Computed values

The 119Sn Mössbauer spectrum of Zr2Sn3 (space group C2/m) was studied in r2SCAN, where its site-averaged isomer shift δ_IS (CaSnO3 or SnO2 reference) equals 2.04 mm/s.

Within r2SCAN+rVV10, Ba2Pd3Sb4Zn (space group P-4m2) is found to have a crystal density of 7.80 g cm⁻³.

Within r2SCAN shifted to the HSE06 gap, O3U (space group Pm-3m) is found to have a long-wavelength refractive index of 2.19, a high-frequency dielectric constant ε_∞ of 4.79, a refractive index n (λ = 589 nm) of 2.29, a reciprocal dispersive power of 16, an absorption threshold for vertical transitions at α = 1 μm⁻¹ of 3.99 eV and a calculated offset of the absorption onset above the band gap of 0.75 eV.

Within r2SCAN, ScCo6Ge6 (space group Imm2) is found to have a plasma energy of 2.71 eV, a square root of the mean-square Fermi velocity of 3.32 ×10⁵ m/s, a ρ_0 × λ of 24.4 ×10⁻¹⁶ Ω m², an ω_p,min of 1.66 eV, a largest principal value of ω_p of 4.06 eV and an electrical resistivity times electron mean free path (ρ·λ) for transport along the best axis of 10.8 ×10⁻¹⁶ Ω m².

Ga3MgPt4Y2 (space group P-4m2) was studied in r2SCAN, where its enthalpy of formation equals -1.0 eV/atom.

Sb2Te3 (space group C2/m) was studied in r2SCAN+rVV10, where its bandgap pressure coefficient α_P equals -184 meV/GPa, its calculated change in band gap per unit volumetric strain equals 4.41 eV, its calculated dE_g^dir/d ln V equals 2.24 eV and its B equals 24.0 GPa. When Sb2Te3 (R-3m) is measured, the bulk modulus is 30.2 GPa (powder, high-pressure X-ray diffraction).

Within r2SCAN+rVV10, mitrofanovite Pt3Te4 is found to have a platinum 5d density of states at the Fermi energy per eV per platinum atom of 0.17, a tellurium 5s density of states at the Fermi energy per eV per tellurium atom of 0.014 and a tellurium 5p density of states at the Fermi energy per eV per tellurium atom of 0.32.

Within r2SCAN, MnZn6Zr2 (space group P-3m1) is found to have a zirconium 4d density of states at the Fermi energy per eV per zirconium atom of 1.25, a manganese 3d density of states at the Fermi energy per eV per manganese atom of 0.62 and a zinc 3d density of states at the Fermi energy per eV per zinc atom of 0.014.

Within r2SCAN+rVV10, CrSeTe (space group C2/m) is found to have a plasma energy of 3.34 eV, a square root of the mean-square Fermi velocity of 4.57 ×10⁵ m/s, a ρ_0 × λ of 21.8 ×10⁻¹⁶ Ω m², an ω_p,min of 2.65 eV, a largest principal value of ω_p of 4.09 eV and an electrical resistivity times electron mean free path (ρ·λ) for transport along the best axis of 14.5 ×10⁻¹⁶ Ω m².

γ-O2Te was studied in r2SCAN, where its elastic stiffness constant C11 equals 59.4 GPa, its elastic stiffness constant C12 equals 6.8 GPa, its elastic stiffness constant C13 equals 8.6 GPa, its elastic stiffness constant C22 equals 56.1 GPa, its elastic stiffness constant C23 equals 26.2 GPa and its elastic stiffness constant C33 equals 51.2 GPa.

Within r2SCAN, Mn4RhS8 (space group C2/m) is found to have a manganese 3d density of states at the Fermi energy per eV per manganese atom of 0.12, a rhodium 4d density of states at the Fermi energy per eV per rhodium atom of 0.11 and a sulfur 3p density of states at the Fermi energy per eV per sulfur atom of 0.083.

Within r2SCAN, B12Th (space group Fm-3m) is found to have a 6d orbital population per Th atom (occupied states) of 2.4, a thorium 6d band centre (filled states only, Fermi level at zero) of -4.96 eV, a 5f orbital population per Th atom (occupied states) of 0.7, a thorium 5f band centre (filled states only, Fermi level at zero) of -2.77 eV, a 2p orbital population per B atom (occupied states) of 2.3 and a boron 2p band centre (filled states only, Fermi level at zero) of -4.92 eV.

BaMg2PdZn (space group P4/mmm) was studied in r2SCAN, where its 5p orbital population per Ba atom (occupied states) equals 6.0, its barium 5p band centre (filled states only, Fermi level at zero) equals -14.21 eV, its 4d orbital population per Pd atom (occupied states) equals 9.7, its palladium 4d band centre (filled states only, Fermi level at zero) equals -3.42 eV, its 3d orbital population per Zn atom (occupied states) equals 10 and its zinc 3d band centre (filled states only, Fermi level at zero) equals -6.99 eV.

VPtGa (space group P21/m) was studied in r2SCAN, where its main component V_zz of the EFG tensor at V equals -0.49 ×10²¹ V/m², its quadrupole asymmetry parameter for vanadium equals 0.27, its magnitude of C_Q(V) equals 0.619 MHz, its highest zero-field quadrupole resonance frequency of the V nuclei equals 0.132 MHz, its main component V_zz of the EFG tensor at Ga equals -5.33 ×10²¹ V/m² and its quadrupole asymmetry parameter for gallium equals 0.01.

Within r2SCAN, Mg4Zn3Sb2O12 (space group C2/c) is found to have a calculated E_g of 2.5 eV.

Within r2SCAN+U+rVV10, Mn2I3Br (space group P3m1) is found to have a formation energy relative to the convex hull of 12 meV per atom, a crystal density of 4.91 g cm⁻³ and a ΔE_f with SOC of -0.924 eV/atom.

Within r2SCAN, O4SiZn2-III (space group Pnma) is found to have an electron effective mass m_e* along the b direction of 0.37 mₑ, a c-axis electron effective mass of 0.38 mₑ and a conduction-band effective mass along a of 0.40 mₑ.

Within r2SCAN, Cu2GeS3 (space group P31m) is found to have a calculated E_g of 0.0 eV. Experimentally, Cu2GeS3 (Cc) has a band gap of 1.65 eV (powder, 295 K, quantum-efficiency edge).

Al23Gd4Ni6 (space group C2/m) was studied in r2SCAN, where its elastic stiffness constant C46 equals 8.3 GPa.

Ag2In2SiSe6 (space group Cc) was studied in r2SCAN+rVV10, where its n-type DOS effective mass equals 0.16 mₑ, its effective DOS N_c (T = 300 K) equals 1.6e+18 per cm³, its ΔE to next CB equals 1.03 eV, its effective mass of a hole (m*_h) equals 1.0 mₑ, its hole DOS effective mass equals 1.1 mₑ and its effective density of states at the valence band edge at 300 K equals 2.9e+19 per cm³.

Co3GdO6 (space group C2/m) was studied in r2SCAN+U, where its effective density of states at the valence band edge at 300 K equals 4.9e+20 per cm³, its VB1–VB2 splitting in the spin channel of the VBM equals 0.13 eV and its energy distance to the opposite-spin VBM equals 0.03 eV.

Co15Ni4V (space group P4/mmm) was studied in r2SCAN, where its net magnetization equals 1.4 μB per atom.

AlCaGa3Ir (space group Pmma) was studied in r2SCAN, where its ρλ product along the least favorable axis equals 35.1 ×10⁻¹⁶ Ω m².

Au4CuGa2 (space group R-3m) was studied in r2SCAN, where its atomic volume equals 17 Å3/atom.

AuTe2Y (space group Amm2) was studied in r2SCAN+rVV10, where its CIELAB lightness L* equals 72, its a* equals 1, its CIELAB yellow-blue coordinate b* equals 10 and its CIELAB chroma C* equals 10.

CaS4Y2 (space group Pnma) was studied in r2SCAN, where its atomic volume equals 24 Å3/atom.

NO6Ta3 (space group Cm) was studied in r2SCAN, where its elastic stiffness constant C44 equals 57.1 GPa, its elastic stiffness constant C55 equals 58.1 GPa, its elastic stiffness constant C66 equals 52.4 GPa, its elastic stiffness constant C15 equals 0.1 GPa, its elastic stiffness constant C25 equals 4.0 GPa and its elastic stiffness constant C35 equals 2.8 GPa.

Bi2MgRuO6 (space group P21/c) was studied in r2SCAN, where its electron effective mass m_e* along the b direction equals 3.0 mₑ, its m_e* at 15° from c equals 9.6 mₑ and its m_n* at 15° to the bc-plane normal equals 32 mₑ.

Within r2SCAN, SrCrAtO6 (space group P312) is found to have a net magnetization of 0.0 μB per atom.

AgLiS4Y2 (space group P2/m) was studied in r2SCAN + spin-orbit coupling, where its magnitude of the valence-band spin splitting equals 0.00 meV, its k-linear spin-splitting coefficient of the valence band equals 0.00 eV Å, its spin splitting Δ_CB equals 0.00 meV and its spin-splitting strength α in the conduction band equals 0.00 eV Å.

ScPd6Ga2 (space group C2/m) was studied in r2SCAN, where its ρλ product along the least favorable axis equals 17.7 ×10⁻¹⁶ Ω m².

Ag2Au8Mg (space group C2/m) was studied in r2SCAN, where its enthalpy of formation equals -0.2 eV/atom.